First-principles data

Calculations on Sb substituting for P (2-fold site) in AlSiP3 (Pnma) (1 in 24) with HSE06 yield a computed widest gap near the Fermi level of 0.703 eV and a computed gap between filled and empty levels of 0.703 eV.

With r2SCANh, we obtain for a neutral hafnium monovacancy (VHf) in BaPbHf₂O₆ (Amm2) (periodic cell with 40 atoms) a computed widest gap near the Fermi level of 2.996 eV and a computed gap between filled and empty levels of 1.398 eV.

In experiments on GaSe (P63mc), the band gap is 2.3 eV (film, 3 layers, 77 K, scanning tunnelling spectroscopy). Calculations on a substitutional lead impurity at the gallium site (PbGa) (site 2 of 4) in delta-GaSe (P6₃mc) (1/24 substitution) with DD-RSH-CAM (remark: doubtful) yield a computed widest gap near the Fermi level of 0.452 eV and a net spin moment of the cell of 1 μB.

Experiment gives undoped Zn2PN3 (Cmc21) a band gap of 3.8 eV (powder, 295 K, diffuse reflectance). Calculations on a substitutional lead impurity at the zinc site (PbZn) in wurtzite-derived Zn₂PN₃ (1/12 substitution) with HSE06 yield a computed widest gap near the Fermi level of 2.894 eV and a computed gap between filled and empty levels of 2.894 eV.

With DD-r2SCANH, we obtain for a substitutional gallium impurity at the indium site (GaIn) in orthorhombic LaInO₃ (doped with 25% gallium) a computed widest gap near the Fermi level of 5.438 eV and a computed gap between filled and empty levels of 5.438 eV.

With HSE06, we obtain for In4P2AsSb (Cm) a computed widest gap near the Fermi level of 0.398 eV and a computed gap between filled and empty levels of 0.398 eV.

As measured, undoped AlPO4 (phase not stated) has an optical gap of 8.1 eV. With HSE06, we obtain for Sn substituting for P in AlPO4 (Cmcm) (1 in 8) a computed widest gap near the Fermi level of 4.841 eV, a computed gap between filled and empty levels of 0.321 eV, a net spin moment of the cell of 1 μB and a largest spin moment on one atom of 0.369 μB.

With r2SCAN+rVV10+SOC, we obtain for Sr5Cu2O8 (I4/mmm) a computed widest gap near the Fermi level of 0.819 eV and a computed gap between filled and empty levels of 0.819 eV.